Computed values

| Compound | Space group | System | Method | Remark | Result | observed |
|---|---|---|---|---|---|---|
| Mo4S3O5 | - | sheet | PBE0@PBE | doubtful | ionization energy 6.15 eV | - |
| MgZnSSe | P3m1 | - | LDA | - | calculated direct band gap 1.681 eV | - |
| La2ScInO6 | Fm-3m | - | B3LYP | - | calculated direct band gap 4.718 eV | - |
| In2AlAsSb2 | I-4m2 | - | PET-MAD-S 1.6 (machine-learned potential) | - | G_H 22.89 GPa; E_VRH 59.40 GPa; single-crystal elastic constant C11 83.31 GPa; single-crystal elastic constant C12 23.33 GPa; single-crystal elastic constant C13 39.51 GPa; single-crystal elastic constant C33 68.51 GPa | - |
| W2CoPt | Pmm2 | - | LDA | - | density of states within about 0.2 eV of the Fermi energy 0.558 states/eV per atom; mean Fermi velocity ⟨v_F⟩ 4.544 10⁵ m/s | - |
| γ-gallium selenide | - | ε_biax = -1.5% in the (0001) plane | PBE+D3(BJ) | - | softest optical mode frequency at q = 0 (negative if unstable) 54.01 cm-1 | - |
| tetragonal Pb4HgSe5 (lead mercury selenide) | I4/mmm | - | PBE | - | calculated electronic band gap 0.00 eV | - |
| tetragonal ordered Sc0.5In0.5N | P4/mmm | - | PBE | - | crystallographic density D_x 6.317 g cm⁻³; mean nearest-neighbour (NN) spacing 2.302 Å; unit cell dimension a 3.255 Å; c lattice constant 4.659 Å; mean bond length between the In site and its 6 nearest neighbours 2.311 Å | - |
| monoclinic Fe-Pt-Ni compound FePt3Ni2 | P2/m | - | EAM (force field) | - | B_0 212 GPa | - |
| cubic perovskite SrTaO3 | Pm-3m | - | MACE-MPA-0 (machine-learned potential) | - | G_H 71.36 GPa; E_VRH 189.4 GPa; single-crystal elastic constant C11 348.5 GPa; single-crystal elastic constant C12 99.90 GPa; single-crystal elastic constant C44 48.35 GPa; Poisson's ratio from the Hill-averaged bulk and shear moduli 0.327 | - |
| hexagonal Ru-Pt compound Ru3Pt | P-6m2 | ε_biax = -1% in the (0001) plane | PBEsol | - | density of states within about 0.2 eV of the Fermi energy 1.033 states/eV per atom; total energy per atom referenced to zero strain 5.683 meV atom⁻¹; average in-plane stress (tensile positive) -6.598 GPa | - |
| monoclinic Nb2S5 (niobium sulfide) | C2 | - | PBE | - | softest optical mode frequency at q = 0 (negative if unstable) 18.99 cm-1 | - |
| hexagonal ordered W0.5Mo0.5Se2 | P-6m2 | +1.5% equibiaxial strain in (0001), other strain components zero | PBE+D3(BJ) | - | hole effective mass (harmonic mean over directions) 0.821 m₀; total energy per atom referenced to zero strain 6.008 meV atom⁻¹; average in-plane stress (tensile positive) 3.268 GPa | - |
| GaY4N5 | R3m | - | PBE | doubtful | hole effective mass (harmonic mean over directions) 6.022 m₀ | - |
| orthorhombic Ta-Mo-Ir-Co compound TaMoIrCo5 | Amm2 | ε_biax = +2% in the (001) plane | PBE | - | mean atomic volume 12.7 Å^3/atom | - |
| wurtzite cadmium selenide | - | ε_biax = -1.2% in the (0001) plane | PBE | - | effective mass of electrons 0.06 m₀ | unstrained CdSe (wurtzite, P63mc): electron mass = 0.13 m_e (300 K) |
| WGeO4 | R-3m | - | PBEsol | - | mean atomic volume 28.1 Å^3/atom | - |
| hexagonal Rb5AgTe3 (rubidium silver telluride) | P-62m | - | r2SCAN | - | mean atomic volume 49.2 Å^3/atom | - |
| tetragonal Sr2HfZrO6 (strontium hafnium zirconium oxide) | P4/mmm | - | PBEsol | without LO-TO splitting | highest Γ-point phonon frequency 794 cm-1 | - |
| zinc selenide (ZnSe) | - | ε_biax = +2.4% in the (001) plane | LDA (VWN) | - | calculated direct band gap 0.900 eV | unstrained ZnSe (F-43m): band gap = 2.6 eV (300 K) |
| monoclinic Pt-Ni compound PtNi5 | C2/m | - | PBE+rVV10L | - | total magnetic moment per atom 0.60 μ_B/atom | - |
| tetrataenite (NiFe) | - | - | r2SCAN | - | mean atomic volume 11.2 Å^3/atom | volume = 11.49 Å³/atom (diffraction) |
| cubic cesium lead bromide | - | - | PBEsol | - | unit cell dimension a 5.866 Å; crystallographic density D_x 4.770 g cm⁻³; mean nearest-neighbour (NN) spacing 3.176 Å | a = 5.874 Å (cubic perovskite); CsPbBr3 (orthorhombic, Pnma): density = 4.87 g/cm³ (300 K) |
| seifertite (silica) | - | - | HSE06@PBE | - | calculated electronic band gap 7.31 eV | SiO2 (phase not stated): band gap = 9.0 eV (300 K) |